First-principles data

RbSe [Immm]
functional: r2SCAN meta-GGA
volume: 42.5 Å³ per atom

BeGa2SiN4 [I-42m]
functional: r2SCAN meta-GGA
volume: 9.8 Å³ per atom

MgO [Cmc21]
functional: DFT (PBEsol)
volume: 11.8 Å³ per atom
measured: MgO (Fm-3m): volume 9.31 Å³/atom (296 K, diffraction)

TiMnPb [P6_3/mmc]
functional: MS-PBEl
remark: doubtful
volume: 18.8 Å³ per atom

Ba4SeSH4 [Cmmm]
functional: optB88-vdW
volume: 24.2 Å³ per atom

LaY2NC2 [P-3m1], -1% biaxial strain in the (0001) plane
functional: r²SCAN-L
volume: 16.8 Å³ per atom

In2S2Te [I4_1md]
functional: DFT-LDA
volume: 29.6 Å³ per atom

BaTa2As2O11 [R-3m], under biaxial strain of +2.4% in the (11-20) plane
functional: r2SCAN meta-GGA
volume: 16.1 Å³ per atom